Q: What does PBEsol give for ScLu<sub>3</sub>O<sub>6</sub> (R-3, rhombohedral)?
A: The mean atomic volume is 13.3 Å³/atom.

Q: What does HSE06 give for BaMgSbH (P4/nmm)?
A: The calculated minimum vertical band gap is 1.708 eV, the Hill-averaged shear modulus G<sub>H</sub> is 22.38 GPa, the VRH Young's modulus is 54.44 GPa, the C11 is 83.18 GPa, the C12 is 13.61 GPa and the C13 is 23.37 GPa.

Q: What does r2SCAN+rVV10 give for PtCo<sub>2</sub>PdGe<sub>2</sub> (P3m1, trigonal)?
A: The mean density of states in a window of roughly ±0.2 eV centred on E<sub>F</sub> is 0.698 states/eV per atom.

Q: What does HSE06 give for V3WCo4Ge4 (Pm)?
A: The calculated bandgap energy is 0.00 eV.

Q: What does rVV10 give for Cu2RhI6 (R-3)?
A: The enthalpy of formation is -0.50 eV per atom.

Q: What does MVS give for Ga<sub>3</sub>BP<sub>4</sub> (I-42m, tetragonal) (under an applied pressure of 12 GPa)?
A: The average electron effective mass is 0.42 mₑ.

Task: estimate the PET-OMat-S (machine-learned potential) result for Au<sub>9</sub>MnTi<sub>2</sub> (P4/mmm, tetragonal).
Answer: mean atomic volume 17.6 Å³/atom

Task: estimate the r2SCAN result for TiNb6In (Amm2).
Answer: a-axis length 3.370 Å, cell length b 9.303 Å, unit cell dimension c 9.324 Å, calculated density 8.181 g/cm3, average nearest-neighbor distance 2.819 Å and shortest Ti nearest-neighbour distance 2.764 Å

Task: estimate the r2SCAN+D3(BJ) result for MnI2 (C2/m).
Answer: mean atomic volume 33.5 Å³/atom

Q: What does TASK give for Mo<sub>2</sub>CrO<sub>8</sub> (P-3m1, trigonal)?
A: The mean density of states in a window of roughly ±0.4 eV centred on E<sub>F</sub> is 0.306 states/eV per atom, the spin polarization near the Fermi level is 99.96 % and the max. atomic spin moment m<sub>s</sub> is 2.232 Bohr magnetons.

Task: estimate the vdW-DF-C09 result for Mo<sub>2</sub>CdCaO<sub>8</sub> (I-4, tetragonal).
Answer: calculated bandgap energy 2.52 eV

Task: estimate the PET-OMat-S (machine-learned potential) result for InB<sub>3</sub>NP<sub>3</sub> (Pm, monoclinic).
Answer: mean atomic volume 13.7 Å³/atom

Task: estimate the r2SCAN+D3(BJ) result for Hf3Ti2Se9Te (P3m1) (-1.5% uniaxial strain along [11-20]).
Answer: mean transverse normal strain 0.290 %

Task: estimate the rigid-ion Morse (force field) result for Al<sub>2</sub>SiO<sub>5</sub> (Cmcm, orthorhombic) (remark: doubtful: it relaxed to a cell whose proportions differ from the given one's by over 8%).
Answer: mean atomic volume 9.4 Å³/atom
As measured, Al2SiO5 (P-1) has a volume of 9.19 Å³/atom (diffraction).

Q: What does HSE06 give for InBr (Pm-3m, cubic)?
A: The mean atomic volume is 31.8 Å³/atom.
Experiment gives InBr (Cmcm) a volume of 32.67 Å³/atom (diffraction).

Task: estimate the optPBE-vdW result for Cu2MnSiS3Se (Cm) (at 5 GPa).
Answer: mean atomic volume 18.5 Å³/atom

Q: What does PET-OMat-S (machine-learned potential) give for Ga<sub>2</sub>InZn<sub>3</sub>Ru<sub>8</sub>Ti<sub>2</sub> (I4/mmm, tetragonal)?
A: The mean atomic volume is 14.4 Å³/atom.

Q: What does r2SCAN+rVV10 give for Sn<sub>2</sub>SSe<sub>3</sub> (Pmn2<sub>1</sub>, orthorhombic) (remark: doubtful)?
A: The average electron effective mass is 0.32 mₑ.

Q: What does r2SCAN+D3(BJ) give for Ag<sub>2</sub>AuS<sub>2</sub> (I4/mmm, tetragonal)?
A: The a-axis length is 3.616 Å, the unit cell dimension c is 15.38 Å, the calculated density is 7.875 g/cm3 and the average nearest-neighbor distance is 2.406 Å.

Q: What does HSE06 give for NiSi (Pmmn, orthorhombic) (under +1.8% shear between [010] and [100])?
A: The mean density of states in a window of roughly ±0.2 eV centred on E<sub>F</sub> is 0.186 states/eV per atom and the mean Fermi speed is 8.339 10⁵ m/s.

Task: estimate the r2SCAN result for Pt<sub>3</sub>CoLa<sub>2</sub>Ge<sub>4</sub> (P-4m2, tetragonal) (AFM, alternating (100) planes).
Answer: total magnetic moment per atom 0.00 μ_B/atom

Task: estimate the SevenNet-0 (machine-learned potential) result for D019 SnFe<sub>3</sub> (P6<sub>3</sub>/mmc, hexagonal).
Answer: enthalpy of formation -0.02 eV per atom

Q: What does MEAM (force field) give for hcp Co (P63/mmc) (-2.4% uniaxial strain along [1-100])?
A: The mean atomic volume is 10.9 Å³/atom.
As measured, unstrained Co (P63/mmc) has a volume of 11.08 Å³/atom (diffraction).

Q: What does PBEsol give for V<sub>8</sub>Ti<sub>3</sub>HfN<sub>4</sub> (I4mm, tetragonal)?
A: The enthalpy of formation is -0.99 eV per atom.

Task: estimate the r2SCAN-L result for TaSc<sub>2</sub>C<sub>2</sub> (C2/c, monoclinic).
Answer: mean density of states in a window of roughly ±0.2 eV centred on E<sub>F</sub> 0.381 states/eV per atom

Task: estimate the PET-OMat-S (machine-learned potential) result for Co<sub>3</sub>CuHf<sub>2</sub> (P6<sub>3</sub>/mmc, hexagonal) (remark: without LO-TO splitting).
Answer: maximum zone-center phonon frequency (no LO-TO splitting) 302 cm-1

Task: estimate the r2SCAN result for Cd<sub>3</sub>STe<sub>2</sub> (Imm2, orthorhombic) ((001) plane strained biaxially by -3%, remaining dimensions unchanged).
Answer: average in-plane stress (tensile positive) -3.410 GPa

Task: estimate the AM05 result for Sn<sub>2</sub>Ru<sub>3</sub>Nb<sub>2</sub> (R3m, rhombohedral).
Answer: mean atomic volume 17.2 Å³/atom

Q: What does PET-MAD-S 1.6+D3(BJ) (machine-learned potential) give for PtSnZrS<sub>6</sub> (P3m1, trigonal) ((0001) plane strained biaxially by +1%, remaining dimensions unchanged)?
A: The energy relative to the unstrained structure is 2.521 meV atom⁻¹ and the average in-plane stress (tensile positive) is 1.874 GPa.

Task: estimate the PET-OMat-S (machine-learned potential) result for Nb2Ni2GeSi (Pmc21).
Answer: Hill-averaged shear modulus G<sub>H</sub> 90.64 GPa, VRH Young's modulus 235.2 GPa, Poisson's ratio from the Hill-averaged bulk and shear moduli 0.297, polycrystalline longitudinal sound velocity 6.283 km/s, shear sound speed (polycrystalline) 3.373 km/s and Debye temperature from elastic constants 464.9 K

Q: What does EAM (force field) give for MgNi<sub>7</sub> (Fm-3m, cubic) ((001) plane strained biaxially by +1%, remaining dimensions unchanged)?
A: The energy relative to the unstrained structure is 2.100 meV atom⁻¹ and the average in-plane stress (tensile positive) is 2.580 GPa.

Q: What does PBEsol give for Zr6FeAl2 (P-62m)?
A: The enthalpy of formation is -0.33 eV per atom.